Calculated properties

cesium tellurite in No. 147 by DFT-r2SCAN => volume 26.6 Å³ per atom
AlB2-type vanadium diboride in No. 191 by r2SCAN+rVV10 => volume 7.7 Å³ per atom [experimental value: volume 7.93 Å³/atom (295 K, diffraction)]
MgScB$_4$ in No. 65 by DFT-r2SCAN => volume 9.9 Å³ per atom
HgSrO$_2$ in No. 166 by DFT-r2SCAN => volume 20.2 Å³ per atom [experimental value: HgSrO2 (P3221): volume 20.14 Å³/atom (diffraction)]
Mg3B4O in P-3m1 by DFT-r2SCAN => volume 9.5 Å³ per atom
SrBa$_4$O$_4$ in No. 166 by DFT-r2SCAN => volume 23.9 Å³ per atom
Cu$_5$Cs$_3$O$_4$ in No. 12 by r2SCAN+U => volume 23.9 Å³ per atom [experimental value: Cu5Cs3O4 (P21/c): volume 23.04 Å³/atom (diffraction)]
Ti$_4$ScC$_4$O in No. 87 by DFT-r2SCAN => volume 10.4 Å³ per atom
tetraarsenic tetrasulfide in No. 121 by r2SCAN+rVV10 => volume 26.2 Å³ per atom [experimental value: As4S4 (P21/c): volume 25.15 Å³/atom (293 K, diffraction)]
CuTeCl$_5$ in No. 5 by HSE06+D3 => volume 24.8 Å³ per atom
GaIn$_2$SiS$_3$ in No. 164 by HSE06+D3 => volume 23.2 Å³ per atom
CuCmO2 in P63/mmc by r2SCAN+U => volume 16.9 Å³ per atom
GaSbSe in Pnma by r2SCAN+rVV10 => volume 26.6 Å³ per atom
BNSe in No. 4 by r2SCAN+rVV10 => volume 15.5 Å³ per atom
AuSbTe in No. 15 by r2SCAN+rVV10 => volume 27.2 Å³ per atom
Sc$_6$Ca$_2$S$_9$ in No. 162 by r2SCAN+rVV10 => volume 19.8 Å³ per atom
ZnIr$_2$Fe$_2$Ti$_2$Si in No. 99 by DFT-r2SCAN => volume 12.7 Å³ per atom
BeZn$_3$Se$_4$ in No. 215 by DFT-r2SCAN => volume 21.3 Å³ per atom
sodium tetrachlorobismuthate in No. 13 by r2SCAN+rVV10 => volume 27.6 Å³ per atom
AlAgSi$_2$P$_4$ in No. 31 by HSE06+D3 => volume 18.9 Å³ per atom
In$_2$CuNaTe$_4$ in No. 121 by r2SCAN+rVV10 => volume 33.3 Å³ per atom
TiNbB2 in Amm2 by DFT-r2SCAN => volume 11.0 Å³ per atom
TlPbCuGeO4 in P21/c by r2SCAN+U => volume 18.4 Å³ per atom
In$_2$Sc$_2$Te$_3$Se in No. 166 by DFT-r2SCAN => volume 29.7 Å³ per atom